Q: What does PBE0@PBE give for a two-dimensional structure of HfZrSn4S12 (+2% uniaxial strain along a shortest lattice vector)?
A: The conduction band minimum below the vacuum level is 5.01 eV.

Task: estimate the PBE result for orthorhombic Pb4SSeTe2 in Pmm2, No. 25 (-0.8% biaxial strain in the (001) plane).
Answer: direction-averaged hole mass mh (harmonic mean) 0.124 m0, energy difference ΔE with respect to the unstrained lattice 1.073 meV atom⁻¹ and avg. in-plane stress (+ = tension) -0.679 GPa

Task: estimate the MACE-MPA-0 (machine-learned potential) result for Ni in Fm-3m (-1.5% biaxial strain in the (111) plane).
Answer: energy difference ΔE with respect to the unstrained lattice 7.215 meV atom⁻¹ and avg. in-plane stress (+ = tension) -7.312 GPa

Task: estimate the LDA (VWN) result for tetragonal Zr2GeSiS2 in P-4m2, No. 115 (-0.8% biaxial strain in the (001) plane).
Answer: calculated band-gap energy 0.00 eV

Q: What does PBE give for cubic LaTiO3 in Pm-3m, No. 221?
A: The enthalpy of formation is -3.20 eV per atom.

Task: estimate the PET-MAD-S 1.6 (machine-learned potential) result for PtSb in Fm-3m.
Answer: enthalpy of formation -0.23 eV per atom
When PtSb (P63/mmc) is measured, the formation enthalpy is -105 kJ/mol, or -0.545 eV/atom (298.15 K, direct synthesis calorimetry).

Q: What does PBE give for a two-dimensional structure of ZrTe5 (+0.75% biaxial strain in its plane)?
A: The average nearest-neighbour interatomic distance is 2.901 Å, the thickness d from the bottommost to the topmost atom is 5.353 Å, the shortest Zr nearest-neighbour distance is 2.974 Å and the d_max from Zr to its first coordination shell is 3.008 Å.

Task: estimate the SevenNet-l3i5 (machine-learned potential) result for hexagonal CoGe in P6_3/mmc, No. 194.
Answer: atomic volume 14.0 Å³ per atom

Task: estimate the PBEsol result for purple plague (Al2Au) in Fm-3m, No. 225.
Answer: volumetric mass density 7.672 g/cm3, average nearest-neighbour interatomic distance 2.603 Å, lattice parameter a 6.011 Å and average of the 8 shortest interatomic distances from the Au site 2.603 Å
Experimentally, Al2Au (Fm-3m) has a density of 7.5 g/cm³ (C1) and a = 5.997 Å (cF12).

Q: What does PBEsol give for orthorhombic MnFePd3Ni3 in Pmmm, No. 47 (+0.8% uniaxial strain along [010])?
A: The atomic volume is 12.6 Å³ per atom.

Task: estimate the LDA result for cubic perovskite SrTiO3 (-2% biaxial strain in the (001) plane) (remark: without LO-TO splitting).
Answer: highest-frequency Γ mode without LO–TO splitting 621 1/cm
When unstrained SrTiO3 (cubic perovskite, Pm-3m) is measured, the highest zone-centre phonon is 546.1 cm⁻¹ (single crystal, 300 K, FTIR reflectivity).

Q: What does r2SCAN+rVV10 give for KAsF6 in R-3 (remark: doubtful)?
A: The direction-averaged hole mass mh (harmonic mean) is 8.270 m0.

Task: estimate the PBE0 result for monoclinic ordered Sn0.5Si0.5O2 in C2, No. 5.
Answer: calculated band-gap energy 5.09 eV

Q: What does HSE06@PBE give for rhombohedral CdB2HfO6 in R-3, No. 148 (+2.4% biaxial strain in the (0001) plane)?
A: The calculated lowest direct band-gap energy E_dir is 5.936 eV.

Task: estimate the PBE result for cubic TmCd in Pm-3m, No. 221 (remark: doubtful: the average over energy may be far from the value at the Fermi level itself, and can even change the other way).
Answer: DOS within ~0.2 eV of EF 4.065 states/eV per atom, Fermi-surface average of vF 0.988 10⁵ m/s and degree of spin polarisation around EF -84.96 %

Q: What does optB88-vdW give for monoclinic GeSi3C3Sn in C2, No. 5?
A: The electron band mass is 0.25 m0.

Task: estimate the PBEsol result for rhombohedral PbCdSeTe in R3m, No. 160 (+1.6% uniaxial strain along [0001], other dimensions held).
Answer: energy difference ΔE with respect to the unstrained lattice 1.642 meV atom⁻¹ and uniaxial tensile stress (negative in compression) 1.182 GPa

Task: estimate the PET-OMat-S (machine-learned potential) result for rhombohedral NaSn2As2 in R-3m, No. 166.
Answer: atomic volume 26.9 Å³ per atom
Experiment gives NaSn2As2 (R-3m) a volume of 25.55 Å³/atom (diffraction).

Q: What does rSCAN give for Sn2Pb5Si in P3m1?
A: The DOS within ~0.2 eV of EF is 0.220 states/eV per atom.

Q: What does PBE give for HfVSe4 in R-3m?
A: The net magnetic moment μ is 0.33 Bohr magnetons per atom.

Q: What does PBEsol give for trigonal W2MoCrN4 in P-3m1, No. 164 (+1.5% uniaxial strain along [11-20]) (remark: doubtful)?
A: The DOS within ~0.2 eV of EF is 0.463 states/eV per atom, the energy difference ΔE with respect to the unstrained lattice is 3.597 meV atom⁻¹ and the uniaxial tensile stress (negative in compression) is 8.335 GPa.

Task: estimate the SevenNet-0 (machine-learned potential) result for tetragonal Pd4Se in P-42_1c, No. 114 (+1.5% uniaxial strain along [001]).
Answer: atomic volume 16.3 Å³ per atom

Q: What does PBEsol give for trigonal InBNSb in P3m1, No. 156?
A: The DOS within ~0.2 eV of EF is 0.137 states/eV per atom.

Q: What does r2SCAN give for Cu4In3Sn in Pmm2 (+1.2% uniaxial strain along [001])?
A: The atomic volume is 17.7 Å³ per atom.